{"compound": "SnSe", "space_group": "Cmc21", "method": "HSE06", "theoretical band gap [eV]": 0.95, "experiment": "SnSe (orthorhombic GeS type, Pnma): band gap 0.9 eV"}
{"compound": "stibnite (antimony trisulfide)", "space_group": "Pnma, No. 62", "method": "r2SCAN", "net moment [μB/atom]": 0.00}
{"compound": "MoPdF7", "space_group": "Imma, No. 74", "method": "r2SCAN+U", "largest atomic moment [μB]": 1.34, "magnetisation [T]": 0.08, "lead of parallel spins over the best other order [meV per magnetic atom]": -16}
{"compound": "Os2NaKO6", "space_group": "Imma, No. 74", "method": "r2SCAN", "density [g/cm³]": 6.62, "energy above competing phases [meV/atom]": 64, "cohesive energy [eV/atom]": 4.92}
{"compound": "Ag3BO3-I", "space_group": "R32", "method": "PBE", "energy of formation [eV/atom]": -0.84}
{"compound": "GeAs4Te4", "space_group": "P-3m1", "method": "r2SCAN+rVV10", "density [g/cm³]": 6.17, "energy above competing phases [meV/atom]": 69, "cohesive energy [eV/atom]": 2.88, "states at Fermi level [per eV per atom]": 0.09}
{"compound": "Cu4La2Ba3O10", "space_group": "I4mm, No. 107", "method": "PBEsol", "volume [Å³/atom]": 14.5}
{"compound": "MnAcGe", "space_group": "P4/nmm, No. 129", "method": "r2SCAN", "magnetisation μ0M in r2SCAN [T]": 0.00}
{"compound": "VZrAs", "space_group": "I4/mmm, No. 139", "method": "r2SCAN", "volume [Å³/atom]": 16.6}
{"compound": "Co2O(PO4)", "space_group": "C2/c", "method": "r2SCAN+U", "largest atomic moment [μB]": 2.93, "magnetisation [T]": 0.00, "lead of parallel spins over the best other order [meV per magnetic atom]": -116}
{"compound": "Sc2LiNaO4", "space_group": "Imma, No. 74", "method": "r2SCAN", "theoretical band gap [eV]": 4.16}
{"compound": "BaGe6", "space_group": "R-3c", "system": "compare: mixture", "method": "PBEsol against the same mixture", "energy in PBEsol above the mixture of its competing phases [meV per atom]": 95}